DFT results

PBE predicts that TlBr (F-43m) (cell parameters taken from TlCl) has an ε(0) of 5.8. When unstrained TlBr (cubic, Pm-3m) is measured, the static permittivity is 29.8 (298 K).
PBEsol gives zinc-blende CdS (F-43m) (-3% uniaxial strain along [001]) (remark: doubtful) an ε(0) of 9.9. When unstrained CdS (P63mc) is measured, the static permittivity is 8.9 (300 K).
PBE predicts that w-BN (P63mc) (+2.4% uniaxial deformation along [1-100]) has an ε(0) of 7.0. Experimentally, unstrained BN (cubic) has a static permittivity of 7.1 (polycrystal, 298 K, hot-pressed compact of crystallites, infrared reflectivity oscillator analysis).
PBEsol gives wurtzite AlAs (P63mc) an ε(0) of 11.5. Experimentally, AlAs (zincblende, F-43m) has a static permittivity of 10.1 (298 K).
PBEsol predicts that GaP (R-3m) (+1.5% biaxial strain parallel to (0001)) (remark: doubtful) has an ε(0) of 14.1. Measurements on unstrained GaP (F-43m) find a static permittivity of 11.11.
PBEsol predicts that Ba2SnTiO6 (I4/mmm) (cell parameters taken from Pb2SnTiO6) has an ε(0) of 27.7.
PBEsol predicts that CdZnGa4O8 (F-43m) has an ε(0) of 11.6.
PBEsol predicts that K2NiCl4 (P4/mmm) (remark: doubtful) has an ε(0) of 5.0.
r2SCAN predicts that fluorite MgF2 (Fm-3m) has an ε(0) of 9.5. In the lab, MgF2 (phase not stated) shows a static permittivity of 5.5 (radar frequency).
PBEsol gives MgZnO2 (P3m1) an ε(0) of 7.6.
PBE+D3(BJ) gives 3R-WS2 (R3m) (at 1.5 GPa) an ε(0) of 12.3.
PBE predicts that Sr3CaPtO6 (R-3c) has an ε(0) of 14.3.